Compound, Symmetry, System, observed, Method, Remark, Result
Cd2 Hg4 S1 Se2 Te3, "P1, No. 1", -, -, DFT-r2SCAN, -, ρ 7.010 g/cc; mean nearest-neighbour distance 2.666 Å; lattice constant a 7.327 Å; b-axis lattice constant 7.717 Å; lattice constant c 7.728 Å; average distance d_avg from S to the 4 nearest atoms 2.589 Å
C1 O8 Si3, "C2, No. 5", -, -, DFT-r2SCAN, -, bulk modulus B 38 GPa
Fe1 Ni1 V4, "P4/mmm, No. 123", -, -, DFT-r2SCAN, doubtful, ρ 6.905 g/cc; mean nearest-neighbour distance 2.538 Å; lattice constant a 2.969 Å; lattice constant c 8.683 Å; average nearest-neighbor distance at the 14-coordinate V site 2.721 Å
In4AlGaN6, Pm, +1% uniaxial strain along [100], -, GFN1-xTB (tight binding), -, strain energy E_s 0.588 meV/atom; axial stress under uniaxial loading (tensile positive) 0.945 GPa
In3 Sc1 Se6, "R3, No. 146", -, -, M08-SO, -, calculated band-gap energy 2.9 eV
Hg3 S1 Se2, "Cc, No. 9", -, -, DFT-PBEsol, -, arithmetic mean of the Voigt and Reuss shear moduli 14.68 GPa; Hill Young's modulus E_H 40.40 GPa; Hill-averaged Poisson ratio 0.376; v_L (polycrystal) 3.050 km/s; S-wave velocity of the polycrystalline material 1.360 km/s; elastic-constant Debye temperature T_D 151.2 K
Mg3Ir2RhAl3, P-62m, -, -, DFT-PBEsol, -, cell volume per atom 15 Å³/atom
α-B, -, -, volume 7.32 Å³/atom (diffraction), DFT-PBEsol, -, cell volume per atom 7 Å³/atom